Computed values

With GLLB-SC, we obtain for PbZrO2Se in P4/mmm (P = 5 GPa) (remark: doubtful) a harmonic mean of the directional hole effective masses of 0.185 mₑ.
Experiment gives unstrained CoZrF6 (Fm-3m) a volume of 15.93 Å³/atom (diffraction). With DFT (r2SCAN), we obtain for cubic CoZrF6 ((110) plane strained biaxially by +2%) a volume per atom of 17 Å^3/atom.
Calculations on InAlPAs in R3m (+2% biaxial strain parallel to (0001), zero out-of-plane strain) with GFN1-xTB (tight binding) yield an elastic strain energy of 8.181 meV per atom and a half-trace of the in-plane stress tensor (compression negative) of 2.655 GPa.
Experiment gives Pt5AlP (P4/mmm) a = 3.896, c = 6.818 Å (tetragonal). Calculations on Pt5AlP in P4/mmm with DFT-PBE yield a calculated density of 16.05 g/cm^3, a ⟨dNN⟩ of 2.550 Å, a unit-cell parameter a of 3.944 Å, a cell length c of 6.870 Å and a mean Al-site bond distance (CN = 12) of 2.790 Å.
Calculations on Mg2SnSiN4 in I-4 (+3% biaxial strain in the (100) plane) with mBJ (remark: doubtful) yield a harmonic mean of the directional hole effective masses of 1.317 mₑ.
With DFT-PBEsol, we obtain for Hf3AuZn2 in P-3m1 ([0001] axis strained uniaxially by +3%) a volume per atom of 18 Å^3/atom.
In the lab, unstrained HfS2 (P-3m1) shows a band gap of 1.96 eV (indirect). Calculations on CdI2-type HfS2 ((0001) plane strained biaxially by +3%) with HSE06@PBE yield a computed VBM–CBM gap of 1.9 eV.
Calculations on Ni4SiGe3 in Pm ([010] axis strained uniaxially by -1%) with DFT-PBE yield a volume per atom of 13 Å^3/atom.
With rSCAN, we obtain for a freestanding sheet of PbO an E_vac − E_VBM of 5.0 eV.
With DFT (LDA), we obtain for MoVTe2Se2 in P3m1 a net magnetization of 0.1 μ_B/atom.
Experiment gives ScN (Fm-3m) a bulk modulus of 221 GPa (powder, synchrotron XRD in a diamond anvil cell to 53.9 GPa). Calculations on h-ScN in P63/mmc with DFT-PBE yield a K0 of 161 GPa.
With DFT-PBE, we obtain for HfTi3N4 in C2/m ((100) plane strained biaxially by -2%) a volume per atom of 10 Å^3/atom.
Calculations on Cd2ZnSeTe2 in P3m1 (+1.5% biaxial strain in the (0001) plane, other dimensions held) with DFT-PBEsol yield a computed direct band gap of 0.336 eV.
Calculations on Al2O3 in R3m with rigid-ion Morse (force field) yield a relative energy vs. the C2/m polymorph of 88.30 meV per atom.
With rigid-ion Morse (force field), we obtain for MgZn3O4 in P3m1 ((0001) plane strained biaxially by +1%) an elastic strain energy of 1.162 meV per atom and a half-trace of the in-plane stress tensor (compression negative) of 1.546 GPa.
With EAM (force field), we obtain for Al3Mo2 in Fmmm (remark: doubtful: it relaxed to a cell whose proportions differ from the given one's by over 8%) a lowest Γ-point phonon frequency excluding acoustic modes (imaginary reported as negative) of -38.48 1/cm.